DFT (r2SCAN) predicts that Au3Pb [Pm-3m] has a calculated band gap of 0.00 eV.
a fit to the RPA's screening (on r2SCAN's bands) gives Ag2ZnSiTeSe3 [Cm] an inverse range of the screening of 1.21 Å⁻¹.
r2SCAN+rVV10 predicts that MgLi2H4 [Cmmm, orthorhombic] has a volume of 10.0 Å³ per atom.
r2SCAN's bands fitted to HSE06's (with spin-orbit coupling) predicts that PbZn2SiAs4 [I-4, tetragonal] (temperature: 900, bands: hse06, doping: 19) has a band gap of the bands used, in HSE06 with spin-orbit coupling, negative for an overlap of 0.59 eV.
hybrid DFT (HSE06) predicts that Ag3Te2 [C2/m, monoclinic] has a calculated band gap of 0.37 eV.
rev-vdW-DF2 gives tetragonal BiOCl [P4/nmm] a formation energy of -1.43 eV per atom. When BiOCl (P4/nmm) is measured, the formation enthalpy is -366.9 kJ/mol (298.15 K).
Boltzmann equation in r2SCAN+rVV10, with Bi's mass set to 121.8 predicts that Ga2BiS4 [P4/nnc, tetragonal] (temperature: 300, grain: 20, mass of: Bi, mass: 121.8) has a mean lattice thermal conductivity at 300 K by the Boltzmann equation in r2SCAN, with one element's mass changed of 5.02 W/(m K), a lattice thermal conductivity in its best direction at 300 K by the Boltzmann equation in r2SCAN, with one element's mass changed of 7.34 W/(m K), a lattice thermal conductivity in its worst direction at 300 K by the Boltzmann equation in r2SCAN, with one element's mass changed of 3.86 W/(m K), a ratio of the best direction's lattice thermal conductivity to the worst's at 300 K by the Boltzmann equation in r2SCAN, with one element's mass changed of 1.90, a mean lattice thermal conductivity with one isotope of each element at 300 K by the Boltzmann equation in r2SCAN, with one element's mass changed of 5.10 W/(m K) and a mean width of the phonons, as a share of their frequency, at 300 K by the Boltzmann equation in r2SCAN, with one element's mass changed of 1.44 %.
DFT (r2SCAN) predicts that AgMoO6As [P212121, orthorhombic] has a Debye mean of the sound speeds of 2.25 km/s, a highest sound speed in any direction of 6.20 km/s, a lowest sound speed in any direction of 1.40 km/s, an acoustic impedance of a polycrystal of 19.0 MRayl and a least lattice thermal conductivity at 300 K by Cahill's model of 0.75 W/(m K).
Meep, on r2SCAN gives LuMn4Al8 [I4/mmm] a wire-grid extinction ratio at 193 nm of 17.7 dB and a wire-grid transmittance at 193 nm of 34 %.
DFT (r2SCAN) predicts that beta-Ca2SiO4 [P21/c] has a net magnetic moment of 0.00 μB per atom.
at 0 K, r2SCAN+rVV10 predicts that wurtz-stannite CdAg2GeS4 has a largest clamped Pockels coefficient r of 4.02 pm/V, a clamped n³r in the best direction of 67.4 pm/V and a largest clamped n³r over the permittivity along the field of 7.21 pm/V.
r2SCAN, from the Fermi surface gives PtGe2 (platinum digermanide) [Pnnm, orthorhombic] a mean plasma frequency of 4.28 eV.
DFT (r2SCAN) gives chalcopyrite zinc silicon diarsenide [I-42d, tetragonal] a lattice thermal conductivity in its best direction at 300 K by the Boltzmann equation in r2SCAN of 22.56 W/(m K) and a rise in the lattice thermal conductivity in r2SCAN at 300 K with one isotope of each element of 4.0 %.
an independent-particle absorption spectrum (r2SCAN+rVV10, shifted to HSE06's gap) predicts that Sn3SrTe4 [R-3m, rhombohedral] has a calculated height of the onset of absorption above the band gap of 0.26 eV, a birefringence at 589 nm of 1.062 and a refractive index at 589 nm of 4.94.
hybrid DFT (HSE06) predicts that orthorhombic zinc monoarsenide (temperature: 300) has a lattice thermal conductivity in its best direction at 300 K by the Boltzmann equation in HSE06 of 3.38 W/(m K), a mean lattice thermal conductivity with one isotope of each element at 300 K by the Boltzmann equation in HSE06 of 3.14 W/(m K), a share of the heat-carrying phonons' scattering that is by four-phonon collisions at 300 K by the Boltzmann equation in HSE06 of 8.4 %, a free path beyond which half of the heat is carried at 300 K by the Boltzmann equation in HSE06 of 87.1 nm, a lattice thermal conductivity along a at 300 K by the Boltzmann equation in HSE06 of 2.72 W/(m K) and a lattice thermal conductivity along b at 300 K by the Boltzmann equation in HSE06 of 3.27 W/(m K). Experiment gives it a thermal conductivity of 2 W/(m K) (295 K, total conductivity measured at 2-400 K).
HSE06+D3 predicts that Ag3AsS4 (silver tetrathioarsenate) [Pmn21, orthorhombic] has a net magnetic moment of 0.00 μB per atom.
hybrid DFT (HSE06) predicts that SnCa4S5 [I4/mmm, tetragonal] has a calculated least direct gap of 0.76 eV, a density of 3.11 g/cm³ and an energy above competing phases of 26 meV/atom.
DFT (r2SCAN) gives the (10-10) Ru3Co surface [P63/mmc, hexagonal] a surface energy of 2.84 J/m².
DFT (r2SCAN) predicts that the (112) surface of Fe8Co2Ga [C2/m] has a work function of 4.81 eV.
DFT-PBEsol gives Fe2CrMgB4 [Pmmm, orthorhombic] a largest atomic moment of 1.05 μB, a magnetisation of 0.00 T, a size of the spin polarisation at Fermi level of 0.00 % and a lead of parallel spins over the best other order of -9 meV per magnetic atom.
TASK gives Cs2In6Ge3Te14 [P-3m1] a calculated band gap of 1.32 eV.
DFT (r2SCAN) gives the (21-32) Zn5La surface [P6/mmm, hexagonal] a surface energy of 1.18 J/m².
Boltzmann equation in r2SCAN, with K's mass set to 7 gives KBO2 [R-3c] (temperature: 300, mass of: K, mass: 7.0) a share of the lattice thermal conductivity that is tunnelling between modes at 300 K by the Boltzmann equation in r2SCAN, with one element's mass changed of 25.51 %, a share of the heat-carrying phonons' scattering that is by four-phonon collisions at 300 K by the Boltzmann equation in r2SCAN, with one element's mass changed of 34.1 %, a free path beyond which half of the heat is carried at 300 K by the Boltzmann equation in r2SCAN, with one element's mass changed of 11.4 nm, a lattice thermal conductivity along a at 300 K by the Boltzmann equation in r2SCAN, with one element's mass changed of 1.53 W/(m K), a lattice thermal conductivity along b at 300 K by the Boltzmann equation in r2SCAN, with one element's mass changed of 1.53 W/(m K) and a lattice thermal conductivity along c at 300 K by the Boltzmann equation in r2SCAN, with one element's mass changed of 1.21 W/(m K).
hybrid DFT (HSE06) gives TiMnLiO4 [C2/c, monoclinic] a calculated band gap of 2.78 eV.